First-principles data

At the r²SCAN level, Pb<sub>2</sub>K<sub>2</sub>Si<sub>2</sub>O<sub>7</sub> (space group P-3m1, no. 164) shows a volume of 16.3 Å³ per atom. At the r²SCAN level, Li2Ca2(CO3)3 (space group R32) shows a volume of 12.1 Å³ per atom. At the r²SCAN level, Ti<sub>3</sub>O<sub>4</sub>F<sub>4</sub> (space group P-4m2, no. 115) shows a volume of 11.7 Å³ per atom. At the r2SCAN+rVV10 level, cubic Na<sub>3</sub>PSe<sub>4</sub> shows a volume of 23.7 Å³ per atom. At the r2SCAN+rVV10 level, Be<sub>2</sub>RaCl<sub>6</sub> (space group P-1, no. 2) shows a volume of 23.0 Å³ per atom. According to r²SCAN, YZnAl (space group P-3m1) has a volume of 20.8 Å³ per atom. According to r²SCAN, HgAsO<sub>3</sub> (space group P-31m, no. 162) has a volume of 15.7 Å³ per atom. At the r²SCAN level, olivine-type Al<sub>2</sub>MgS<sub>4</sub> shows a volume of 19.2 Å³ per atom. Measurements on it find a volume of 19.10 Å³/atom (diffraction). According to r2SCAN+rVV10, ordered Cs<sub>0.5</sub>Li<sub>1.5</sub>S (space group C2/m, no. 12) has a volume of 21.5 Å³ per atom. At the r²SCAN level, Li2Pt3Cd7 (space group P-3m1) shows a volume of 17.6 Å³ per atom. According to r²SCAN, Hg<sub>6</sub>PF<sub>9</sub>Te<sub>4</sub> (space group I4/m, no. 87) has a volume of 23.6 Å³ per atom. At the r²SCAN level, LuHS (space group P-6m2, no. 187) shows a volume of 14.0 Å³ per atom.